DFT results

formula & space group & theory & volume per atom [Å3/atom] & observed \\
\hline
Li2ZrSiO5 & P4/nmm & rigid-ion Morse (force field) & 10.9 & - \\
3R-TaS$_2$ & R3m & PBE+D3(BJ) & 18.7 & TaS2 (Fmm2): volume 35.06 Å³/atom (diffraction) \\